1. TaWCo6 (P-6m2): WC electronic density of states near the Fermi level (within about 0.2 eV) 0.972 states/eV per atom
2. Al$_{2}$Se$_{3}$ (aluminum selenide) (R-3c): HSE06@PBE calculated band gap 2.17 eV; vs observed: Al2Se3 (defect wurtzite, P63mc): band gap 3.1 eV (300 K)
3. InGaAlP3 (P3m1): DFT (PBEsol) (remark: without LO-TO splitting) ω$_{max}$(Γ) 446 cm^-1
4. HfTaTi2Si4 (Pmmm): rev-vdW-DF2 V/N 15.6 A^3/atom
5. C1 Ge1 Si2 (R3m), uniaxially strained by -0.75% along [11-20]: GFN1-xTB (tight binding) calculated band gap 0.00 eV
6. Co2 Ge4 Ni1 Pd1 (Pm), uniaxially strained by +1% along [010]: DFT (PBEsol) V/N 13.6 A^3/atom
7. Au1 Pd2 (Cmcm): DFT (LDA) electronic density of states near the Fermi level (within about 0.2 eV) 1.247 states/eV per atom
8. Co6 Fe7 Ni1 (P2/m), biaxially strained by +1% in the (001) plane: revPBE electronic density of states near the Fermi level (within about 0.4 eV) 0.752 states/eV per atom, spin polarization near the Fermi level -62.11 %, maximum local spin moment 2.812 Bohr magnetons
9. C2 Si1 Ta1 (P3m1): DFT (PBEsol) E$_{form}$ 0.05 eV per atom
10. Cl1 I1 Ni1 (R3m), under 4 GPa pressure: DFT (LDA) magnetization M 0.35 Bohr magnetons per atom
11. SnO (tin monoxide), 2D slab, biaxial strain ε$_{∥}$ = +6%: DFT (r2SCAN) EA 2.73 eV
12. Mg1 N4 Si2 Zn1 (Pc), uniaxially strained by -1.2% along [010]: DFT (PBEsol) hole effective mass (harmonic mean over directions) 1.143 m₀, energy relative to the unstrained structure 1.422 meV per atom, uniaxial stress σ (positive in tension) -3.283 GPa
13. GaAl2BP4 (Pm): DFT (PBE) V/N 18.4 A^3/atom
14. orthorhombic zinc silicon nitride, ε$_{biax}$ = +1% in the (001) plane, all other strains zero: DFT (PBEsol) hole effective mass (harmonic mean over directions) 1.143 m₀, energy relative to the unstrained structure 2.769 meV per atom, direction-averaged in-plane stress σ$_{ip}$ (positive for tension) 4.885 GPa
15. SnGe3Si2N8 (Pm), +1.5% shear strain between [001] and [010]: DFT (PBE) energy relative to the unstrained structure 0.483 meV per atom, τ 0.819 GPa
16. delta-rubidium lead iodide: B3LYP calculated smallest valence-to-conduction band gap at the same k-point 3.572 eV
17. Ir1 Si2 V1 (Pmc2$_{1}$), biaxially strained by -1% in the (001) plane: TPSS electronic density of states near the Fermi level (within about 0.2 eV) 0.483 states/eV per atom
18. Ge1 Ni1 Pd1 Si1 (Pmn2$_{1}$), biaxially strained by +3% in the (001) plane: TPSS electronic density of states near the Fermi level (within about 0.2 eV) 0.272 states/eV per atom, energy relative to the unstrained structure 16.55 meV per atom, direction-averaged in-plane stress σ$_{ip}$ (positive for tension) 5.723 GPa
19. Mn (manganese) (Im-3m): DFT (PBE) (remark: not the ground state) bulk modulus K 245 GPa; vs observed: Mn (I-43m): bulk modulus 119 GPa (298 K)
20. Ga1 Hg1 In1 Te4 (I-4), biaxially strained by +0.75% in the (001) plane: HSE06@PBE calculated band gap 1.17 eV
21. Fe1 Ni2 Pt1 (R-3m), uniaxially strained by +1% along [0001]: DFT (PBEsol) length of lattice vector a 2.600 Å, c-axis lattice parameter 24.88 Å, theoretical density 12.59 g cm⁻³, mean nearest-neighbour distance 2.492 Å, shortest center-to-vertex distance in the Ni coordination polyhedron 2.456 Å, distance from nickel to the furthest atom in its first coordination sphere 2.666 Å
22. chalcopyrite copper aluminum disulfide: DFT (PBE) hole effective mass (harmonic mean over directions) 0.726 m₀; vs observed: hole mass 1.1 m_e (single crystal, heavy holes, topmost valence band V1, from exciton translation mass 1.0-1.3, exciton reflectivity analysis)
23. HfZrN2 (C2/m): WC (remark: doubtful: it includes the strain energy of another functional's geometry) E$_{form}$ -2.15 eV per atom
24. In1 O3 W1 (Pm-3m), uniaxially strained by -1.5% along [001]: DFT (PBEsol) energy relative to the unstrained structure 3.286 meV per atom, uniaxial stress σ (positive in tension) -5.589 GPa
25. Bi1 P1 Te2 Th2 (P-4m2): LAK (remark: doubtful: it includes the strain energy of another functional's geometry) E$_{form}$ -1.00 eV per atom
26. Ga3 In1 O6 (R3): DFT (PBEsol) calculated smallest valence-to-conduction band gap at the same k-point 2.299 eV; vs observed: In0.5Ga1.5O3 (alloy, monoclinic beta-Ga2O3 type (dominant), C2/m): band gap 4.55 eV (film)
27. Sn (tin) (Fd-3m), under 8 GPa pressure: TPSS bulk modulus K 73 GPa; vs observed: Sn (α (diamond cubic), Fd-3m) at ambient pressure: bulk modulus 42.6 GPa
28. C1 N2 Ti2 Zr1 (I4/mmm): DFT (PBEsol) electronic density of states near the Fermi level (within about 0.2 eV) 0.380 states/eV per atom
29. O9 Pb3 Sn1 Ti2 (P4mm): SevenNet-l3i5 (machine-learned potential) V/N 14.5 A^3/atom
30. Hf5Nb3C8 (P4mm): PW91 (remark: doubtful: it includes the strain energy of another functional's geometry) E − E(P4/mmm order, 17% unlike pairs) -3.378 meV per atom
31. bcc iron (Im-3m), biaxially strained by +2% in the (001) plane: DFT (r2SCAN) electronic density of states near the Fermi level (within about 0.2 eV) 0.739 states/eV per atom, ⟨v$_{F}$⟩ 4.363 10⁵ m/s, spin polarization near the Fermi level -67.30 %, maximum local spin moment 2.696 Bohr magnetons; vs observed: unstrained Fe (Im-3m): ordered moment 2.2 μB (for Fe, neutron scattering)
32. F1 Mg1 N1 Zn1 (P-6m2), biaxially strained by -1% in the (0001) plane: hybrid DFT (HSE06) calculated smallest valence-to-conduction band gap at the same k-point 1.014 eV